LiCu2Ge (Fm-3m): calculated and measured properties

Lattice constant a: calculated: PBEsol 5.812 Å; r2SCAN 5.831 Å | expt.: 5.892 Å (diffraction)
Volume: calculated: PBE 12.88 Å³/atom; r2SCAN+rVV10 12.26 Å³/atom; r2SCAN 12.41 Å³/atom; PET-OMAD-S (machine-learned potential) 12.22 Å³/atom; PET-OMat-S (machine-learned potential) 12.78 Å³/atom; MS2 12.26 Å³/atom; PBEsol 12.26 Å³/atom; r2SCAN-L 12.61 Å³/atom; AM05 12.24 Å³/atom; HSE06 12.76 Å³/atom; LDA 11.86 Å³/atom | expt.: 12.78 Å³/atom (diffraction)